DFT results

Compound, Symmetry, Case, experiment, Theory, Remark, Theoretical electronic band gap [eV]
V3Al, Pm-3n, -, "band gap = 0 eV (A15, a metal, no gap)", optB86b-vdW, -, 0.0
AlBP2, P3m1, "+1.5% uniaxial strain along [1-100], other dimensions held", -, PBE0-1/3, -, 2.4
monoclinic Cu2SnS3, -, "under uniaxial strain of +1% in the [001] direction, other dimensions fixed", -, HSE06, -, 0.5
Ca3GeO, Imma, under biaxial strain of +1.5% in the (001) plane, "Ca3GeO (Imma): optical gap = 0.8 eV (from a Tauc plot for a direct gap, at room temperature, by diffuse reflectance, on a pressed powder)", HSE03, -, 0.5
CaZn2TeO6, R3, -, -, DD-r2SCANH, -, 5.1
alpha-quartz SiO2, P3221, "+2% biaxial strain parallel to (0001), zero out-of-plane strain", "unstrained SiO2 (quartz, P3121): band gap = 9.0 eV (approximate)", r2SCAN+D4, -, 6.5
WSi2, Fddd, -, "WSi2 (hexagonal, P6222): band gap = 0.4 eV (film, resistivity vs temperature)", HSE06, -, 0.0
ZnTe, F-43m, under biaxial strain of +2.25% in the (111) plane, "unstrained ZnTe (cubic, F-43m): band gap = 2.26 eV (300 K)", DSH, -, 2.1
Nb3Al5, Pmmm, -, -, TM, -, 0.0
Zr2S, P63/mmc, under uniaxial strain of +1.5% in the [0001] direction, -, PBEsol, -, 0.0
Na3Ag3Sb2, R-3m, -, -, HSE06, -, 0.7
Li2LaAlTe4, P2/m, -, -, HSE06, -, 0.7
orthorhombic MgSiN2, Pna21, under uniaxial strain of +1.2% in the [100] direction, unstrained MgSiN2 (Pna21): band gap = 5.6 eV (X-ray emission and absorption), HSE06, -, 5.5
Al5Sb3Se3, Pmm2, -, -, HSEsol, -, 1.4
Tl3VO4, Imm2, "+1.5% uniaxial strain along [100], other dimensions held", -, evGW@r2SCAN, "doubtful: the step to a band edge, which was taken from another method's bands, may not hold here", 3.9
cubic diamond (C), -, under uniaxial strain of -1.5% in the [110] direction, "unstrained C (diamond, Fd-3m): band gap = 5.3 eV (298 K)", r²SCAN, -, 4.2
TiGeAs, P4/nmm, -, -, HSE06, -, 0.0
Cd7S4Te3, Imm2, -, -, HSE06, -, 1.4
CdLaPt2Al2, P-3m1, -, -, HSE06, -, 0.0
MgLa2, P4/mmm, -, -, SOGGA, -, 0.0
HfAuCu, P4/nmm, -, -, PBEsol, -, 0.0
Sr2InO4, I4/mmm, -, -, TPSS, -, 0.0
LaRhAsO, P4/nmm, -, -, HISS+SOC, -, 0.0
Rb2InGaS4, P2/m, -, -, r²SCAN, -, 1.9